As measured, TaSi2 (P6422) has a volume of 14.47 Å³/atom (diffraction). C40 TaSi2 in P6422 was studied in DFT (PBEsol), where its V/N equals 14 Å3/atom. Within HSE06 hybrid DFT, orthorhombic MnPdPt2O6 in Cmmm (remark: not the ground state) is found to have an enthalpy of formation of -0.9 eV atom⁻¹.